DFT results

Formula & Space group & Case & experimental value & Functional & Remark & Result \\
\hline
Zr3TiO & Pm-3m & - & - & WC & - & D(E) averaged from about 0.2 eV below to about 0.2 eV above E_F 0.843 states/eV per atom \\
CoGaS & Pmn2₁ & - & - & GGA-PBEsol & - & bulk elastic modulus 128 GPa \\
Zr₄V₄SiGe₃ & I4mm & - & - & PET-MAD-S 1.6 (machine-learned potential) & - & bulk elastic modulus 135 GPa \\
InGaAlN₃ & P3m1 & ε = +2% along [0001], all other strain components zero & - & PET-OMAD-S (machine-learned potential) & - & energy relative to the unstrained structure 5.199 meV/atom; applied uniaxial stress (σ > 0 for tension) 6.678 GPa \\
GaAl₂N₃ & Cc & - & GaAl2N3 (alloy, P63mc): band gap 4.87 eV (film, optical transmittance and reflectance) & HISS & - & theoretical band gap E_g 5.3 eV \\
KNa₂Au₃Sb₂ & R3̄m & - & - & PET-OMAD-S (machine-learned potential) & - & bulk elastic modulus 30 GPa \\
Ni2Al & Cmc21 & - & - & HSE & - & D(E) averaged from about 0.2 eV below to about 0.2 eV above E_F 0.387 states/eV per atom \\
CaRh₃GaGe & P6̄m2 & - & - & HISS+SOC & - & average volume per atom 17 Å^3/atom \\
Cs₄Au₂PAs & Amm2 & - & - & rMS-RPBEl & - & E_form -0.4 eV atom⁻¹ \\
InAl₅As₃Bi₃ & P3m1 & in the unit cell of InAl₅As₃Sb₃ & - & revM11 & - & theoretical direct band gap 4.457 eV \\
ScInS3 & R3c & - & - & GGA-PBEsol & without LO-TO splitting & highest optical phonon frequency at Γ 338 cm⁻¹ \\
HfNi2Ga & Immm & - & - & BEEF-vdW & - & D(E) averaged from about 0.4 eV below to about 0.4 eV above E_F 0.664 states/eV per atom \\